First-principles data

Within HSE06 hybrid DFT, orthorhombic DyIrAl$_{2}$ (#63) (on the lattice of DyNiAl2) is found to have a total magnetic moment per atom of 1.37 Bohr magnetons per atom.
Within LDA (VWN), Ba3FeSn2O9 (P-3m1) (at 10 GPa) is found to have a total magnetic moment per atom of 0.26 Bohr magnetons per atom.
Hf2VSe4Te2 (C2/m) was studied in r²SCAN+D3(BJ), where its total magnetic moment per atom equals 0.17 Bohr magnetons per atom.
hexagonal ordered VSe$_{1.5}$Te$_{0.5}$ (#187) was studied in SCAN+rVV10, where its total magnetic moment per atom equals 0.34 Bohr magnetons per atom.
Within HSE06 hybrid DFT, tetragonal Nb$_{2}$MnFeIr$_{2}$Al$_{2}$ (#115) (remark: doubtful: the cell isn't fully relaxed) is found to have a total magnetic moment per atom of 0.17 Bohr magnetons per atom.
FeB (Cmcm) (+0.5% uniaxial strain along [010]) was studied in GGA-PBEsol, where its total magnetic moment per atom equals 0.57 Bohr magnetons per atom. Experiment gives unstrained FeB (FeB type, Pnma) a saturation moment per atom of 0.56 μB (bulk magnetic measurements).
Within HSE06+D3(BJ), rhombohedral ReF$_{6}$ (#148) is found to have a total magnetic moment per atom of 0.14 Bohr magnetons per atom.
Within SOGGA, trigonal TiMo$_{3}$S$_{2}$Se$_{4}$Te$_{2}$ (#156) is found to have a total magnetic moment per atom of 0.02 Bohr magnetons per atom.
Within r2SCAN meta-GGA, tetragonal GdNbO$_{4}$ (+2.4% biaxial strain in the (001) plane) is found to have a total magnetic moment per atom of 1.17 Bohr magnetons per atom.
Within r2SCAN meta-GGA, orthorhombic FeCoNi (#38) is found to have a total magnetic moment per atom of 1.75 Bohr magnetons per atom. In the lab, Fe0.3333Co0.3333Ni0.3333 (alloy, Fm-3m) shows a saturation moment per atom of 1.7 μB (5 K, SQUID magnetometry).
cubic TiCoCuZn (#216) was studied in GAM, where its total magnetic moment per atom equals 0.23 Bohr magnetons per atom.
tetragonal Mn$_{5}$Fe$_{2}$Pt$_{3}$ (#123) was studied in GGA-PBEsol, where its total magnetic moment per atom equals 1.83 Bohr magnetons per atom.
Within GGA-PBEsol, cubic Ti$_{3}$GeO (#221) (remark: doubtful) is found to have a total magnetic moment per atom of 0.18 Bohr magnetons per atom.
TiHf2VO8 (C222) (+2% biaxial strain in the (100) plane, other dimensions held) was studied in WC, where its total magnetic moment per atom equals 0.08 Bohr magnetons per atom.
Within HSE06 hybrid DFT, tetragonal IrCoGa$_{2}$ (#123) is found to have a total magnetic moment per atom of 0.25 Bohr magnetons per atom.
Within r2SCAN meta-GGA, rhombohedral Mn$_{2}$Fe$_{3}$Pt$_{3}$ (#160) (at 3 GPa) is found to have a total magnetic moment per atom of 0.00 Bohr magnetons per atom.
Within HSE06 hybrid DFT, orthorhombic Eu$_{2}$MgZnAl$_{6}$ (#21) (+1.5% biaxial strain in the (100) plane) is found to have a total magnetic moment per atom of 1.41 Bohr magnetons per atom.
Ta2MnCuPt12 (I4/mmm) was studied in GGA-PBEsol, where its total magnetic moment per atom equals 0.28 Bohr magnetons per atom.
Within PBEsol+SOC, Fe4CoIn2 (R-3m) is found to have a total magnetic moment per atom of 1.44 Bohr magnetons per atom.
Within r2SCAN meta-GGA, cubic NbCo$_{4}$Pt (#216) (+3% biaxial strain in the (001) plane, other dimensions held) is found to have a total magnetic moment per atom of 1.12 Bohr magnetons per atom.
Within PBEsol+SOC, Fe3AlGe2 (P6/mmm) (spins ferromagnetic) is found to have a total magnetic moment per atom of 0.69 Bohr magnetons per atom.
Within HISS, cubic NaAc$_{2}$FeS$_{6}$ (#225) is found to have a total magnetic moment per atom of 0.31 Bohr magnetons per atom.
HfVS4 (P-3m1) was studied in HISS, where its total magnetic moment per atom equals 0.17 Bohr magnetons per atom.
Mg4Rh2CoAu (R-3m) was studied in GGA-PBEsol, where its total magnetic moment per atom equals 0.08 Bohr magnetons per atom.